PBEsol gives the (100) surface of YSc4N5 (C2/m) (18.6 Å film) an electron affinity of 3.6 eV.
LDA gives a (110)-oriented surface of hafnium silicate (F-43m, no. 216) (8.7 Å thick layer) an electron affinity of 5.2 eV.
PBE predicts that a (100)-oriented surface of ordered Ge0.5Si0.5O2 (Cmmm, no. 65) (12.3 Å thick layer) has an electron affinity of 5.6 eV.
MS2 gives a (010)-oriented surface of Si3Ge2Sn (Imm2, no. 44) (H-terminated 8.1 Å slab) an electron affinity of 3.5 eV.
HSE06@PBE gives a 2D form of gallium telluride (R3m, no. 160) (1L) an electron affinity of 3.5 eV.
WC predicts that a (100)-oriented surface of tetragonal hafnium oxide (3.6 Å thick layer) has an electron affinity of 2.3 eV. As measured, HfO2 (phase not stated) has an electron affinity of 2.7 eV.
PBEsol predicts that the (10-10) surface of wurtzite GaAs (P63mc) (13.8 Å film) has an electron affinity of 4.0 eV. In the lab, GaAs (F-43m) shows an electron affinity of 4.07 eV (300 K).
HSE06@PBE gives a 2D form of β-indium monoselenide (1L) an electron affinity of 4.1 eV. Experiment gives InSe (layered, R3m) an electron affinity of 4.45 eV (few layers).
PW91 predicts that a 2D form of HfSSe (remark: doubtful) has an electron affinity of 5.7 eV.
PBEsol gives a (110)-oriented surface of Pb3S2Se (I4/mmm, no. 139) (12.0 Å thick layer) an electron affinity of 3.4 eV.
PBE+U gives a (100)-oriented surface of ordered Hf0.5Ti0.5O2 (I-4m2, no. 119) (3.9 Å thick layer) an electron affinity of 3.0 eV.
r2SCAN predicts that a (110)-oriented surface of stishovite (silica) (12.0 Å thick layer) has an electron affinity of 3.5 eV. Experimentally, SiO2 (amorphous) has an electron affinity of 0.9 eV (298 K).
PBE predicts that a (10-10)-oriented surface of 2H-silicon carbide (P63mc, no. 186) (H-terminated 10.7 Å slab) has an electron affinity of 2.2 eV.
HSE06 predicts that the (010) surface of GeSi2N4 (P21/m) (7.4 Å film) has an electron affinity of 4.4 eV.
PBE predicts that the (100) surface of La4N2S3 (Pnnm) (10.2 Å film) (remark: doubtful: the cells may differ in a second way, such as a distortion that only some of them made, so their differences needn't come from the stated change) has an electron affinity of 3.2 eV.
HSE06@PBE predicts that a (11-20) thin film of B2NP (≈7-Å-thick layer with the outermost P substituted by As, indices in the ordered crystal's lattice basis) has an electron affinity of 4.1 eV.